First-principles data

| Formula | Symmetry | System | Theory | Remark | Highest optical phonon frequency at Γ [cm-1] | experiment |
|---|---|---|---|---|---|---|
| zinc-blende SiGe | F-43m | +1.12% shear strain between [110] and [001] | AM05 | without LO-TO splitting | 414 | Si0.5Ge0.5 (diamond-type random alloy, Fd-3m): highest zone-centre phonon = 490 cm⁻¹ (film, 300 K, Raman scattering) |
| RhPtAl2 | P4/mmm | - | r²SCAN | without LO-TO splitting | 392 | - |
| MgB2Br8 | #164 | - | PBE+D3(BJ) | without LO-TO splitting | 632 | - |
| cubic Co3O4 | - | - | PBE | doubtful; without LO-TO splitting | 610 | highest zone-centre phonon = 689.6 cm⁻¹ (polycrystal, 295 K, Raman) |
| baddeleyite-type TiO2 | - | - | SevenNet-0 (machine-learned potential) | without LO-TO splitting | 751 | TiO2 (rutile, P42/mnm): highest zone-centre phonon = 826 cm⁻¹ (B2g, highest Raman-active mode) |
| ordered Cd0.5Zn0.5Se | #156 | - | PBEsol | without LO-TO splitting | 225 | - |
| Sb2SSeTe | #160 | - | PBE+D3 | without LO-TO splitting | 228 | - |
| ordered AlP0.5As0.5 | #160 | +1.2% biaxial strain in the (0001) plane | PBE | without LO-TO splitting | 405 | - |
| Zn3As2 | P42/nmc | - | PET-OMat-S (machine-learned potential) | without LO-TO splitting | 237 | Zn3As2 (P42/nmc): highest zone-centre phonon = 254.5 cm⁻¹ (nanostructure, film, 12 K, micro-Raman) |
| Ga3InSc2N6 | #8 | - | MACE-MPA-0 (machine-learned potential) | without LO-TO splitting | 614 | - |
| Cd2PbP2 | P-4m2 | - | PET-MAD-S 1.6 (machine-learned potential) | without LO-TO splitting | 221 | - |
| hcp Y | - | +1.5% uniaxial strain along [11-20] | r²SCAN | without LO-TO splitting | 160 | - |
| Zn2PI | #156 | - | LDA | without LO-TO splitting | 365 | - |
| YSi2 | P6/mmm | +1% biaxial strain in the (0001) plane | LDA | without LO-TO splitting | 405 | - |
| NiAs-type NbS | #194 | +3% biaxial strain in the (0001) plane | PBEsol | without LO-TO splitting | 382 | - |
| cubic perovskite SnCsBr3 | - | +2% uniaxial strain along [110] | PBE | without LO-TO splitting | 44 | - |